[DFT (PBE)] orthorhombic ordered Cd0.25Zn0.75O [Amm2], +3% equibiaxial strain in (001): lowest q = 0 optical phonon frequency ν_opt (minus sign if imaginary) = 60.13 cm-1
[DFT-LDA] Sb, sheet, +2% biaxial strain in its plane: calculated E_gap = 0.00 eV
[DFT (PBEsol)] Mn2Fe4CdSn [R-3m]: DOS within ~0.2 eV of E_F = 1.207 states/eV per atom, electron spin polarization in an energy window around E_F = -42.40 %, highest spin magnetic moment among all atomic sites = 2.675 μ_B
[r2SCAN meta-GGA] trigonal Hf2Mo3N6W [P3m1], +0.8% [0001] uniaxial strain: DOS within ~0.4 eV of E_F = 0.386 states/eV per atom, strain energy = 1.210 meV per atom, axial stress under uniaxial loading (tensile positive) = 4.746 GPa
[DFT (PBE)] orthorhombic In2Ir [Fddd], +0.8% equibiaxial strain in (010): DOS within ~0.4 eV of E_F = 0.552 states/eV per atom, strain energy = 1.383 meV per atom, average of the two in-plane principal stresses (tension taken as positive) = 1.395 GPa
[HSE06 hybrid DFT] fluorite zirconia: calculated E_g^dir = 5.498 eV; vs experimental value: ZrO2 (monoclinic, P21/c): smallest direct gap = 5.3 eV (electron energy loss spectroscopy)
[r2SCAN meta-GGA] cubic silver metavanadate [Fd-3m]: volume = 12.0 Å³ per atom; vs experimental value: AgVO3 (C2/c): volume = 14.08 Å³/atom (diffraction)
[DFT (PBE)] rhombohedral CuTa [R-3m]: crystal density = 12.91 g cm⁻³, average nearest-neighbor distance ⟨d_NN⟩ = 2.801 angstrom, length of lattice vector a = 2.801 angstrom, unit-cell parameter c = 13.88 angstrom, ⟨d⟩ from the Ta site to its 12 NNs = 2.812 angstrom
[DFT (PBE)] B2 CoAl [Pm-3m]: elastic constant C44 = 142.5 GPa, Hill-averaged Poisson ratio = 0.247, longitudinal sound velocity v_l (polycrystalline) = 7.298 km/s, polycrystalline transverse sound velocity = 4.229 km/s, θ_D^el = 617.8 K; vs experimental value: Debye temperature = 630 K (calorimetric, adiabatic low-temperature calorimetry)
[WC] beta-germanium nitride [P6_3/m]: calculated E_gap = 1.66 eV
[SevenNet-0 (machine-learned potential)] tetragonal ordered Sn0.1Si0.4Ge0.5 [I-4m2]: volume = 23.2 Å³ per atom
[HSE06 hybrid DFT] S2Se2SnZr, two-dimensional (2D) nanosheet: E_vac − E_VBM = 6.34 eV
[DFT (PBE)] TaNbCo6 [P4/mmm], at 4 GPa: DOS within ~0.2 eV of E_F = 0.967 states/eV per atom
[DFT (PBE)] perovskite rubidium manganese fluoride [Pm-3m]: highest spin magnetic moment among all atomic sites = 4.331 μ_B
[DFT (PBE)] cubic ordered AlSb0.75As0.25 [P-43m]: calculated E_gap = 0.74 eV
[DFT (PBEsol)] Ni4SiTi3 [Pm]: crystal density = 6.722 g cm⁻³, average nearest-neighbor distance ⟨d_NN⟩ = 2.405 angstrom, length of lattice vector a = 4.962 angstrom, b-axis lattice constant = 4.041 angstrom, unit-cell parameter c = 5.008 angstrom, conventional unit cell angle β = 91.25 deg